Simulation summary

## Ga2AlN3 in Imm2, No. 44, neutral Ga_{Al} center, periodic cell with 30 atoms
HSE06@PBE results
theoretical maximum gap around the Fermi energy: 3.676 eV
theoretical gap between the highest occupied and lowest unoccupied levels: 3.676 eV
measured: Ga2AlN3 (alloy, P63mc): band gap 4.09 eV (film, photoluminescence peak)